First-principles data

[PBEsol] Cd1 Pb3 Rh2(110) slab [Fmm2], 10.0 Å film: density of states within about 0.2 eV of the Fermi level = 0.709 states/eV per atom
[HSE06@PBE] Al1 Ga3 O6 [R3], neutral v_{O} (site 1 of 2), 40-atom cell: calculated widest gap near the Fermi level = 3.542 eV, calculated gap between filled and empty levels = 3.542 eV; vs experiment: Al0.5Ga1.5O3 (alloy, monoclinic beta, C2/m): band gap 5.15 eV (film, XPS energy loss onset)
[PBE] Al1 N4 Sc3 [I4/mmm], neutral v_{Sc} (site 2 of 2), 32-atom cell (remark: doubtful: the moment doesn't fit the electron count, so bands are partly filled on this k-mesh): net spin moment of the cell = 0.759 μB, largest spin moment on one atom = 0.061 μB
[PBEsol] HfTiGeSi3 [C2]: volume = 15 Å³ per atom
[PBE] O4 Si1 Sn1 [Immm]: electron effective mass = 0.27 electron masses
[r2SCAN] Mg1 P2 S6 Sn1, isolated sheet: calculated widest gap near the Fermi level = 2.168 eV, calculated gap between filled and empty levels = 2.168 eV
[PBE] Cs1 Li1 O4 Te1(100) slab [I4̄], 6.0 Å film: mean distance to the nearest neighbour = 1.988 Å, distance between the film's outermost nuclei = 4.570 Å, shortest distance between two atoms = 1.826 Å
[LDA] copper gallium sulfide (CuGaS₂) [P3m1], (112̄0)-oriented surface, 7.5 Å film: electron affinity = 4.5 eV
[MACE-MPA-0 (machine-learned potential)] tetragonal tungsten disilicide(100) slab, 6.5 Å film: surface energy = 2.7 J/m²
[LDA] Ni4 Zn1 Zr1 [F4̄3m], neutral v_{Zr}, 24-atom cell, from the pure elements (remark: doubtful: it includes the strain energy of another functional's geometry): formation energy = 4.4 eV
[PBEsol] Nb1 P4 Ta1(010) slab [Cm], 8.1 Å film: work function = 4.5 eV
[r2SCAN] Ge1 Mg4 O8 Si1 [P3m1], neutral v_{Mg} (site 1 of 2), 28-atom cell: mean outward shift of the defect site's first shell of neighbours = 0.132 Å, largest shift of a host atom = 0.167 Å